Q: What does HSE06@PBE give for wurtzite gallium monophosphide (11-20) (space group P6_3mc) (11.5 Å thick film)?
A: The theoretical direct band gap is 2.429 eV.
Experiment gives GaP (P63mc) a band gap of 2.19 eV (nanostructure, film, 10 K, photoluminescence excitation).